Q: What does hybrid DFT (HSE06) give for Pt7Sn8ReS8 (P1)?
A: The calculated band gap is 0.5 eV.

Q: What does DD-RSH-CAM with spin-orbit coupling give for SrCuScS$_3$ (Cmcm)?
A: The calculated band gap is 2.4 eV.
When it is measured, the band gap is 2.24 eV (powder, diffuse reflectance).

Q: What does hybrid DFT (HSE06) give for Ba4TiAs4 (P-43n)?
A: The calculated band gap is 1.6 eV.

Q: What does hybrid DFT (HSE06) give for Cu$_8$PdB$_8$C$_{31}$N$_{32}$ (P1)?
A: The calculated band gap is 2.7 eV.